When HgZn2O3 in R3, #146 (+1.2% equibiaxial strain in (0001)) is calculated with PBEsol, the cell length a is 5.849 Å, the lattice constant c is 16.55 Å, the crystallographic density Dx is 7.708 g cm⁻³, the nearest-neighbor distance averaged over all atoms is 2.015 Å, the minimum first-shell distance around Hg is 2.195 Å and the maximum first-shell bond length around mercury is 2.294 Å. In experiments on unstrained CsPbBr3 (orthorhombic, Pnma), the density is 4.86 g/cm³. When cesium lead bromide in Amm2, #38 (uniaxial strain ∥ [010]: +2.4%) is calculated with PBEsol, the cell length a is 5.918 Å, the length of lattice vector b is 11.75 Å, the lattice constant c is 11.47 Å, the crystallographic density Dx is 4.828 g cm⁻³, the nearest-neighbor distance averaged over all atoms is 3.115 Å and the minimum first-shell distance around Br is 2.956 Å. When Hf3TiN4 in Pm-3m, #221 (uniaxial strain ∥ [111]: +1.2%) is calculated with PBEsol, the cell length a is 4.443 Å, the crystallographic density Dx is 12.11 g cm⁻³, the nearest-neighbor distance averaged over all atoms is 2.221 Å, the minimum first-shell distance around Hf is 2.221 Å, the maximum first-shell bond length around hafnium is 2.221 Å and the mean transverse strain ε_trans is -0.367 %. As measured, unstrained Ag2MnSnS4 (orthorhombic) has a density of 4.55 g/cm³ (from X-ray cell). When Ag2MnSnS4 in I-42m, #121 (+2% equibiaxial strain in (001)) is calculated with PBEsol, the cell length a is 5.674 Å, the lattice constant c is 11.31 Å, the crystallographic density Dx is 4.720 g cm⁻³, the nearest-neighbor distance averaged over all atoms is 2.420 Å, the minimum first-shell distance around Ag is 2.495 Å and the maximum first-shell bond length around silver is 2.495 Å. We ran PBE+U on chromium tantalate in I4_1md, #109 and found that its cell length a is 6.671 Å and its lattice constant c is 6.111 Å. When Cd5S3Se2 in R3m, #160 (external pressure of 2 GPa) is calculated with PBEsol, the cell length a is 4.149 Å, the lattice constant c is 50.92 Å, the crystallographic density Dx is 5.356 g cm⁻³, the nearest-neighbor distance averaged over all atoms is 2.520 Å, the minimum first-shell distance around Cd is 2.496 Å and the maximum first-shell bond length around cadmium is 2.607 Å. We ran PBE on GeZrO3 in I4/m, #87 (external pressure of 0.5 GPa) and found that its cell length a is 13.05 Å, its lattice constant c is 3.903 Å, its crystallographic density Dx is 4.236 g cm⁻³ and its nearest-neighbor distance averaged over all atoms is 1.929 Å. We ran PBE on LaAgO2 in P-6m2, #187 and found that its cell length a is 4.203 Å, its lattice constant c is 4.810 Å, its crystallographic density Dx is 6.292 g cm⁻³, its nearest-neighbor distance averaged over all atoms is 2.405 Å, its minimum first-shell distance around Ag is 2.405 Å and its maximum first-shell bond length around silver is 2.426 Å. When Zr2TiSSe5 in Cm is calculated with r²SCAN+D3(BJ), the cell length a is 13.76 Å, the length of lattice vector b is 3.691 Å, the lattice constant c is 8.790 Å, the crystallographic density Dx is 5.082 g cm⁻³, the nearest-neighbor distance averaged over all atoms is 2.576 Å and the β (conventional cell) is 105.8 deg. When CsAu3O2 in P-3m1, #164 (-0.75% equibiaxial strain in (10-10)) is calculated with PBE, the cell length a is 6.196 Å, the lattice constant c is 5.213 Å, the crystallographic density Dx is 7.293 g cm⁻³, the nearest-neighbor distance averaged over all atoms is 2.348 Å, the minimum first-shell distance around O is 2.041 Å and the maximum first-shell bond length around oxygen is 2.043 Å. We ran LDA on Ag5NiSn2 in Pmm2 (+1.6% uniaxial strain along [001]) and found that its cell length a is 4.560 Å, its length of lattice vector b is 5.653 Å, its lattice constant c is 5.185 Å, its crystallographic density Dx is 10.38 g cm⁻³, its nearest-neighbor distance averaged over all atoms is 2.755 Å and its minimum first-shell distance around Sn is 2.677 Å. We ran r2SCAN on ScAl3N4 in Cm (+2% biaxial strain in the (100) plane) and found that its cell length a is 20.56 Å, its length of lattice vector b is 3.267 Å, its lattice constant c is 5.721 Å, its crystallographic density Dx is 3.271 g cm⁻³, its nearest-neighbor distance averaged over all atoms is 1.915 Å and its minimum first-shell distance around N is 1.847 Å. Experiment gives YAu2In (Fm-3m) a = 6.893 Å. We ran r2SCAN on L21 YAu2In and found that its cell length a is 6.953 Å, its crystallographic density Dx is 11.81 g cm⁻³ and its nearest-neighbor distance averaged over all atoms is 3.011 Å. When CsLuC2O6 in C2/c, #15 (external pressure of 5 GPa) is calculated with PBEsol, the cell length a is 8.796 Å, the length of lattice vector b is 8.941 Å, the lattice constant c is 6.873 Å, the crystallographic density Dx is 5.586 g cm⁻³, the nearest-neighbor distance averaged over all atoms is 1.534 Å and the minimum first-shell distance around O is 1.269 Å. We ran PBE+U on Ni3As4O14 in P-1, #2 and found that its cell length a is 5.005 Å, its length of lattice vector b is 7.477 Å and its lattice constant c is 8.210 Å. We ran PBEsol on SnSiO4 in P2_1/c, #14 and found that its cell length a is 5.277 Å, its length of lattice vector b is 4.550 Å, its lattice constant c is 5.287 Å, its crystallographic density Dx is 5.925 g cm⁻³, its nearest-neighbor distance averaged over all atoms is 1.822 Å and its β (conventional cell) is 111.5 deg.